DFT results

r2SCAN meta-GGA gives SnAuMgSc (Pmmm) a volume per atom of 20.1 Å^3/atom.

r²SCAN+U gives Ru3MnCu3CaO12 (R-3) a volume per atom of 10.2 Å^3/atom.

r²SCAN+rVV10 predicts that Pb2Cs3I5Cl2 (I4/mmm) has a volume per atom of 48.4 Å^3/atom.

r2SCAN meta-GGA gives Ga2IrMg6 (P-62m) a volume per atom of 18.7 Å^3/atom.

r2SCAN meta-GGA predicts that Mo3V3Si2 (Pmm2) has a volume per atom of 13.7 Å^3/atom.

r²SCAN+rVV10 predicts that AmLaI4 (C2/c) has a volume per atom of 37.9 Å^3/atom.

r2SCAN meta-GGA predicts that TcNa3O4 (P2/c) has a volume per atom of 11.6 Å^3/atom.

r²SCAN+rVV10 gives IrLi2NaCl8 (P-1) a volume per atom of 22.4 Å^3/atom.

r²SCAN+U gives Rb3CrO6H6 (R-3c) a volume per atom of 12.7 Å^3/atom.

r2SCAN meta-GGA gives ZrZn11Ga (C2/m) a volume per atom of 14.7 Å^3/atom.

r2SCAN meta-GGA gives Pd7B3 (P6_3mc) a volume per atom of 12.3 Å^3/atom.

r2SCAN meta-GGA predicts that Tl2Ag3P3O12 (C2/c) has a volume per atom of 12.8 Å^3/atom. When it is measured, the volume is 13.16 Å³/atom (293 K, diffraction).

r2SCAN meta-GGA predicts that Zn4La5Ca (P4/mmm) has a volume per atom of 29.4 Å^3/atom.

r2SCAN meta-GGA predicts that ZnDyPO (R-3m) has a volume per atom of 16.3 Å^3/atom.

r2SCAN meta-GGA predicts that Cd3FeY10 (P6_3/mmc) has a volume per atom of 28.2 Å^3/atom.

r2SCAN meta-GGA gives EuLaH5 (I4_1md) a volume per atom of 12.4 Å^3/atom.

r²SCAN+U gives Ta2CrMg2O8 (P-1) a volume per atom of 11.4 Å^3/atom.

r2SCAN meta-GGA gives Mo5VB4 (P4/m) a volume per atom of 11.1 Å^3/atom.

r2SCAN meta-GGA gives Sc7S (Cmcm) a volume per atom of 22.5 Å^3/atom.

r2SCAN meta-GGA gives EuPd2Cu3 (P6/mmm) a volume per atom of 16.4 Å^3/atom.

r2SCAN meta-GGA predicts that CuNaSe (P4/nmm) has a volume per atom of 18.7 Å^3/atom. Experiment gives CuNaSe (P4/nmm) a volume of 19.11 Å³/atom (diffraction).

r2SCAN meta-GGA predicts that Ga2Co7Sc3 (R-3m) has a volume per atom of 13.8 Å^3/atom.

r2SCAN meta-GGA predicts that Hf2Ga2Al3 (C2/m) has a volume per atom of 17.1 Å^3/atom.

r2SCAN meta-GGA gives CuAgF6 (R-3) a volume per atom of 12.5 Å^3/atom.

r2SCAN meta-GGA predicts that Th4Cm3O14 (C2/m) has a volume per atom of 14.0 Å^3/atom.

r2SCAN meta-GGA predicts that Co6Fe5Mn (Immm) has a volume per atom of 11.5 Å^3/atom.

r2SCAN meta-GGA gives La2HfN2Te2 (I4/mmm) a volume per atom of 22.9 Å^3/atom.

r²SCAN+rVV10 predicts that EuCs3P2S8 (P2_1) has a volume per atom of 28.6 Å^3/atom.

r²SCAN+rVV10 predicts that Sc2HCl3 (C2/m) has a volume per atom of 20.1 Å^3/atom.

r²SCAN+rVV10 predicts that Rb3SbS3 (P213) has a volume per atom of 33.3 Å^3/atom.

r²SCAN+U gives CeMoO4Cl (Pc) a volume per atom of 15.8 Å^3/atom. Experimentally, it has a volume of 15.71 Å³/atom (297 K, diffraction).

r²SCAN+rVV10 predicts that MnBi2S4 (Fd-3m) has a volume per atom of 25.3 Å^3/atom.